DFT results

| compound | symmetry | system | theory | V/N [Å3/atom] | lab value |
|---|---|---|---|---|---|
| rhombohedral Al6AsBP6 | R3m, no. 160 | - | revPBE0 | 19.8 | - |
| tetragonal GeTa2 | I4/mcm, no. 140 | - | MACE-MPA-0 (machine-learned potential) | 16.9 | - |
| ScCo3B | Pm-3m | - | DFT-PBEsol | 11.1 | - |
| rhombohedral GdRbS2 | R-3m, no. 166 | - | DFT-r2SCAN | 28.1 | volume 27.92 Å³/atom (293 K, diffraction) |
| orthorhombic Ir2MoTa | Cmmm, no. 65 | - | DFT (LDA) | 14.8 | - |
| rhombohedral Bi2TeZn | R3m, no. 160 | - | SCAN+rVV10 | 33.0 | - |
| rhombohedral yttrium monochloride | R-3m, no. 166 | - | HSE03 | 31.1 | - |
| rhombohedral GePb3S3Se | R3m, no. 160 | - | DFT-PBEsol | 24.6 | - |
| orthorhombic ordered Zn0.5Hg0.5S | Pmn2_1, no. 31 | -0.75% (001) biaxial strain | PET-OMAD-S (machine-learned potential) | 23.1 | - |
| ZrSn2S4Se2 | P3m1 | at 2 GPa | PET-OMat-S+D3(BJ) (machine-learned potential) | 22.1 | - |
| CuAl2-type AgIn2 | - | at a pressure of 2 GPa | DFT-r2SCAN | 21.8 | AgIn2 (I4/mcm) at ambient pressure: volume 22.17 Å³/atom (diffraction) |
| Nb5Cr | Cmmm | -1.2% biaxial strain in the (010) plane | DFT-HSE06 | 16.7 | - |